{"formula": "hcp Cd", "sg": "P63/mmc", "xc": "PBE0", "isotropic shear modulus [GPa]": 32.9, "isotropic Young's modulus [GPa]": 81.5, "isotropic Poisson's ratio": 0.238, "elastic constant C11 [GPa]": 125, "elastic constant C12 [GPa]": 33.6, "elastic constant C13 [GPa]": 33.3, "experimental value": "shear modulus = 24 GPa (polycrystal, 298 K), Young's modulus = 55 GPa (close-packed hexagonal), Poisson's ratio = 0.3 (polycrystal, 295 K), C11 = 115.8 GPa (hcp, single crystal), C12 = 39.6 GPa (hcp, single crystal, 298 K), C13 = 39.9 GPa (hcp, single crystal, 300 K, adiabatic)"}
{"formula": "NbIr", "sg": "P4/mmm", "xc": "revPBE", "isotropic shear modulus [GPa]": 104, "isotropic Young's modulus [GPa]": 274, "isotropic Poisson's ratio": 0.319, "elastic constant C11 [GPa]": 420, "elastic constant C12 [GPa]": 135, "elastic constant C13 [GPa]": 184, "experimental value": "Young's modulus = 268 GPa (L1_0)"}
{"formula": "Bi12TiO20", "sg": "I23", "xc": "MS2", "isotropic shear modulus [GPa]": 33.4, "isotropic Young's modulus [GPa]": 84.7, "isotropic Poisson's ratio": 0.267, "elastic constant C11 [GPa]": 125, "elastic constant C12 [GPa]": 28.3, "elastic constant C13 [GPa]": 28.3, "experimental value": "C11 = 112 GPa (295 K, piezoelectric resonance), C12 = 28 GPa (295 K)"}
{"formula": "V2GeC MAX phase", "xc": "SCAN", "isotropic shear modulus [GPa]": 113, "isotropic Young's modulus [GPa]": 285, "isotropic Poisson's ratio": 0.265, "elastic constant C11 [GPa]": 314, "elastic constant C12 [GPa]": 134, "elastic constant C13 [GPa]": 154}
{"formula": "B1 ytterbium(II) telluride", "xc": "r²SCAN+D4", "isotropic shear modulus [GPa]": 32.2, "isotropic Young's modulus [GPa]": 77.4, "isotropic Poisson's ratio": 0.202, "elastic constant C11 [GPa]": 116, "elastic constant C12 [GPa]": 7.1, "elastic constant C13 [GPa]": 7.1}
{"formula": "monoclinic lithium azide", "sg": "C2/m, monoclinic", "xc": "r²SCAN+rVV10", "isotropic shear modulus [GPa]": 20.1, "isotropic Young's modulus [GPa]": 52.2, "isotropic Poisson's ratio": 0.299, "elastic constant C11 [GPa]": 80.7, "elastic constant C12 [GPa]": 22.6, "elastic constant C13 [GPa]": 18.8}
{"formula": "W5B21", "sg": "P63/m", "xc": "GGA-PBEsol", "isotropic shear modulus [GPa]": 250, "isotropic Young's modulus [GPa]": 585, "isotropic Poisson's ratio": 0.169}
{"formula": "Ca4GdO(BO3)3", "sg": "Cm", "xc": "r²SCAN0", "isotropic shear modulus [GPa]": 46.3, "isotropic Young's modulus [GPa]": 122, "isotropic Poisson's ratio": 0.318, "elastic constant C11 [GPa]": 182, "elastic constant C12 [GPa]": 71.2, "elastic constant C13 [GPa]": 87.7}
{"formula": "hexagonal chromium(I) hydride", "sg": "P6_3/mmc, hexagonal", "xc": "r²SCAN+rVV10", "isotropic shear modulus [GPa]": 103, "isotropic Young's modulus [GPa]": 226, "isotropic Poisson's ratio": 0.0924, "elastic constant C11 [GPa]": 221, "elastic constant C12 [GPa]": 10.4, "elastic constant C13 [GPa]": 40.3}
{"formula": "filled skutterudite LaRu4Sb12", "xc": "revPBE+D3", "isotropic shear modulus [GPa]": 54.3, "isotropic Young's modulus [GPa]": 140, "isotropic Poisson's ratio": 0.289, "elastic constant C11 [GPa]": 219, "elastic constant C12 [GPa]": 56.5, "elastic constant C13 [GPa]": 56.5, "experimental value": "C11 = 167.6 GPa (single crystal, 77 K, ultrasound)"}
{"formula": "cubic barium titanium oxide", "xc": "HSE", "isotropic shear modulus [GPa]": 122, "isotropic Young's modulus [GPa]": 300, "isotropic Poisson's ratio": 0.231, "elastic constant C11 [GPa]": 321, "elastic constant C12 [GPa]": 118, "elastic constant C13 [GPa]": 118, "experimental value": "Young's modulus = 120 GPa (cubic, ceramic, above Tc), C11 = 214 GPa (cubic), C12 = 140 GPa (cubic); BaTiO3 (P4mm): shear modulus = 37 GPa (298 K), Poisson's ratio = 0.31 (polycrystal)"}
{"formula": "RTP (RTP)", "xc": "GGA-PBEsol", "isotropic shear modulus [GPa]": 52.7, "isotropic Young's modulus [GPa]": 131, "isotropic Poisson's ratio": 0.243, "elastic constant C11 [GPa]": 159, "elastic constant C12 [GPa]": 41.3, "elastic constant C13 [GPa]": 47.0}